We ran r²SCAN on Ce1 Co1 Ni1 P2 (space group P4/nmm) and found that its atomic volume is 14.3 A^3/atom.
When Ta3NbO6 (space group P-1) (+2.4% uniaxial strain along [100], other dimensions held) is calculated with r²SCAN, the directionally averaged hole effective mass (harmonic mean) is 1.281 m_e, the strain energy is 6.636 meV per atom and the uniaxial stress (tension positive) is 6.648 GPa.
We ran SevenNet-0 (machine-learned potential) on Hf6RhGa2 (space group P-62m) and found that its atomic volume is 19.9 A^3/atom.
We ran rVV10 on C20H14F4O4 (space group P-1) (pressure: 0.5 GPa) (remark: without LO-TO splitting) and found that its highest Γ-point phonon frequency is 3172 1/cm.
When OF2 (space group P42/mnm) is calculated with vdW-DF3-opt2, the calculated minimum direct energy gap is 0.656 eV.
When zinc-blende HgSe is calculated with RPA@r2SCAN, the energy relative to the P63/mmc phase is -112.4 meV per atom.
When ordered In0.25Al0.75As0.25Sb0.75 (space group R3m) is calculated with LAK (remark: doubtful: it includes the strain energy of another functional's geometry), the heat of formation is -0.30 eV atom⁻¹.
When Co4 Pt1 Ti1 (space group F-43m) is calculated with rev-vdW-DF2, the magnetic moment per atom is 0.90 μB per atom.
We ran BEEF-vdW on Ag8 Co1 (space group I4/mmm) and found that its electronic DOS in a window of about ±0.2 eV centered on the Fermi energy is 0.399 states/eV per atom, its spin polarisation near the Fermi level is -33.54 % and its highest spin moment of any atom is 1.866 μB.
We ran GFN1-xTB (tight binding) on N3 Ti4 (space group I4/mmm) and found that its shear modulus (VRH average) is 71.16 GPa, its isotropic Young's modulus in the Voigt–Reuss–Hill (VRH) scheme is 192.0 GPa, its second-order elastic constant C11 is 294.1 GPa, its second-order elastic constant C12 is 174.6 GPa, its second-order elastic constant C13 is 182.3 GPa and its second-order elastic constant C33 is 251.6 GPa.
When Co1 Pt1 Si1 (space group P6_3/mmc) is calculated with SevenNet-l3i5 (machine-learned potential), the minimum optical phonon frequency ω_min at the Γ point (imaginary modes negative) is -122.8 1/cm.
When Al4 In2 N3 P3 (space group P3m1) is calculated with HSE06, the calculated bandgap energy is 0.00 eV.
We ran PET-OMat-S (machine-learned potential) on Pt5Mn (space group P4/mmm) (remark: not the ground state; without LO-TO splitting) and found that its highest Γ-point phonon frequency is 244 1/cm.
When TiVMo2O6 (space group R3) (-1% uniaxial strain along [0001]) is calculated with HSE06 (remark: doubtful), the magnetic moment per atom is 0.10 μB per atom.
When O1-NiO2 (space group P-3m1) (+1.5% axial strain in the [0001] direction) is calculated with PBEsol+DMFT, the largest long-lived d-shell local moment in the paramagnetic state is 0.038 μB and the largest instantaneous d-shell moment m_inst is 1.191 μB.
When Cr4ZrSe8 (space group P-3m1) (no spin) is calculated with r2SCAN-L, the calculated bandgap energy is 0.00 eV.
When F4 Si1 (space group C2/c) is calculated with HSE06+D3 (remark: doubtful: two programs disagree under rev-vdW-DF2), the atomic volume is 15.1 A^3/atom. In the lab, F4 Si1 (I-43m) shows a volume of 15.83 Å³/atom (diffraction).
When cinnabar (HgS) (space group P3_221) (ε_biax = -1.5% in the (11-20) plane) is calculated with HSE06+D3 (remark: doubtful: two programs disagree under rev-vdW-DF2), the cell parameter a is 4.240 Å and the longest Hg–X distance (X = first-shell neighbor) is 2.369 Å. When unstrained HgS (α (cinnabar), P3121) is measured, a = 4.142, c = 9.489 Å.
When ordered Hf0.5Zr0.5I2Cl (space group C2) (ε_biax = +2% in the (001) plane) is calculated with rev-vdW-DF2, the power reflection coefficient at 589 nm is 14.10 %, the RI at 589 nm is 2.200, the extinction coefficient at 589 nm is 0.070, the RI at 193 nm is 2.212 and the extinction coefficient at 193 nm is 1.191.
When As2 Cu1 Lu1 Zn1 (space group P3m1) is calculated with PBEsol+D3 (remark: doubtful: it includes the strain energy of another functional's geometry), the heat of formation is -0.61 eV atom⁻¹.
We ran HSE06 on Fe9Al8In4 (space group P1) (+2.25% biaxial strain in the (100) plane, other dimensions held) and found that its calculated bandgap energy is 0.00 eV.
When Cu1 Np1 O1 P1 (space group P4/nmm) (+2.4% axial strain in the [001] direction) is calculated with HSE06, the magnetic moment per atom is 0.75 μB per atom.
We ran HSEsol on Ta5Fe4Cu (space group P4/mmm) and found that its calculated bandgap energy is 0.00 eV.
When VRh3 (space group Pm-3m) (+0.8% biaxial strain in the (001) plane) is calculated with r²SCAN (remark: doubtful: the average over energy may be far from the value at the Fermi level itself, and can even change the other way), the electronic DOS in a window of about ±0.2 eV centered on the Fermi energy is 0.566 states/eV per atom.